[HSE06] Rb2CaBr2I2 in I4/mmm, #139: computed band gap = 4.87 eV
[HSE06] CrB-type YSi in Cmcm, +3% biaxial strain in the (100) plane, other dimensions held (remark: without LO-TO splitting): top optical phonon = 301 cm⁻¹
[r²SCAN] Ti3CoRh2 in P4/mmm, #123 (remark: doubtful): energy of formation = -0.68 eV per atom
[PET-OMat-S (machine-learned potential)] calcium sulfate in I41/amd, #141: mean lattice thermal conductivity at 300 K = 4.915 W/(m K), lattice thermal conductivity across the c axis at 300 K = 3.563 W/(m K), lattice thermal conductivity along the c axis at 300 K = 7.620 W/(m K), mean lattice thermal conductivity at 300 K with a single isotope of each element = 4.996 W/(m K) [measured: CaSO4 (anhydrite, Cmcm): thermal conductivity 4.76 W/(m K) (polycrystal, 298 K, mineral aggregate, average over orientations)]
[HISS] ScMoV4 in F-43m, #216: volume = 14.8 Å³ per atom
[MACE-MPA-0 (machine-learned potential)] HfNbAg in P4/nmm, #129: elastic constant C44 = 56.17 GPa, Poisson's ratio (Hill average) = 0.331, longitudinal speed of sound in a polycrystal = 4.090 km/s, transverse speed of sound in a polycrystal = 2.056 km/s, elastic Debye temperature = 256.6 K
[r²SCAN] ScCoPdIn in F-43m, #216: volume = 16.5 Å³ per atom
[HSE06] Cs2PtH2 in I4/mmm: lattice constant a = 4.504 Å, lattice constant c = 13.37 Å, density = 5.667 g/cm³, mean distance to the nearest neighbour = 2.277 Å, mean distance from Pt to its 2 nearest neighbours = 1.669 Å
[r²SCAN] TiRh3 in P63/mmc: density of states within about 0.2 eV of the Fermi level = 0.767 states/eV per atom
[HSE06] Mn3Co4Si in I4/mmm, #139 (remark: doubtful): volume = 12.6 Å³ per atom
[HSE06] NiAs-type scandium monotelluride in P63/mmc, #194: computed band gap = 0.00 eV
[r²SCAN] Y2Zn6In in P-3m1, #164: lattice constant a = 5.759 Å, lattice constant c = 5.837 Å, density = 6.784 g/cm³, mean distance to the nearest neighbour = 2.690 Å
[r²SCAN] Ga4NAs2Sb in I-4: lattice constant a = 5.514 Å, lattice constant c = 10.84 Å, density = 5.690 g/cm³, mean distance to the nearest neighbour = 2.203 Å
[PBEsol] Mg3ZnO4 in R-3m, -0.8% uniaxial strain along [1-100]: volume = 9.4 Å³ per atom
[LDA] wurtzite ZnO in P63mc, +2.4% biaxial strain in the (10-10) plane (remark: without LO-TO splitting): top optical phonon = 546 cm⁻¹ [measured: unstrained ZnO (P63mc): highest zone-centre phonon 551.7 cm⁻¹ (single crystal, 10 K, inelastic neutron scattering)]
[HSE06] TiV3 in P4/mmm, #123: density of states within about 0.2 eV of the Fermi level = 1.351 states/eV per atom, mean Fermi velocity = 4.202 10⁵ m/s
[r²SCAN] CaAl2Ge2 in C2/m, #12: lattice constant a = 7.220 Å, lattice constant b = 4.170 Å, lattice constant c = 7.150 Å, density = 3.692 g/cm³, mean distance to the nearest neighbour = 2.637 Å, mean distance from Al to its 4 nearest neighbours = 2.556 Å
[PET-MAD-S 1.6+D3(BJ) (machine-learned potential)] ordered Cs2Si0.5Ge0.5S3 in Cm, #8, under 4 GPa: volume = 28.4 Å³ per atom
[PBEsol] PtZn3 in P4/mmm, #123: volume = 14.1 Å³ per atom
[MS-PBEl] Tl2Se5 in I4/m, #87: volume = 31.6 Å³ per atom
[HSE06] lithium indium telluride in P-3m1, #164, [11-20] axis strained uniaxially by -1.5%: lattice constant a = 4.236 Å, lattice constant c = 6.961 Å, density = 5.851 g/cm³, mean distance to the nearest neighbour = 2.972 Å, shortest distance from Li to its first shell of neighbours = 3.000 Å, longest distance from Li to its first shell of neighbours = 3.020 Å [measured: unstrained LiInTe2 (tetragonal, I-42d): density 4.87 g/cm³]
[r²SCAN] cadmium oxide in P3m1, #156: volume = 16.3 Å³ per atom [measured: CdO (Fm-3m): volume 12.95 Å³/atom (diffraction)]
[HSE06] orthorhombic lanthanum lutetium oxide, under biaxial strain of -1% in the (001) plane: computed smallest direct gap = 6.315 eV [measured: LaLuO3 (Pnma): optical gap 5.6 eV (at an unstated temperature, on a single crystal)]
[HSE06] Ti6As in P-31m: energy of formation = -0.15 eV per atom
[HSE06] Ca2La4Ge2ON in I4/mmm, #139: volume = 23.8 Å³ per atom
[r²SCAN] Ga2Al5As2Sb5 in R3m, +2.4% uniaxial strain along [0001]: computed smallest direct gap = 0.648 eV
[r2SCAN-L] AuInPd2 in P4mm, #99 (remark: doubtful): mean Fermi velocity = 7.286 10⁵ m/s
[HSE06] InPt2Si2 in C2/m, #12: density of states within about 0.2 eV of the Fermi level = 0.193 states/eV per atom
[HSEsol+SOC] hafnium tetrafluoride in Fdd2, #43: computed smallest direct gap = 8.990 eV
[PET-OMat-S+D3(BJ) (machine-learned potential)] ordered Hg0.125Zn0.875S0.75Te0.25 in P3m1, #156, under biaxial strain of +1% in the (0001) plane: energy relative to the unstrained cell = 1.606 meV/atom, mean in-plane stress, positive in tension = 1.139 GPa
[r²SCAN] Zn3TeS2 in I212121, +3% biaxial strain in the (001) plane (remark: doubtful): mean electronic relative permittivity = 8.480, long-wavelength refractive index (mean over directions) = 2.912
[DD-r2SCANH] magnesium metagermanate ilmenite: computed band gap = 7.60 eV [measured: MgGeO3 (Pbca): optical gap 5.68 eV (polycrystal, 295 K, diffuse reflectance)]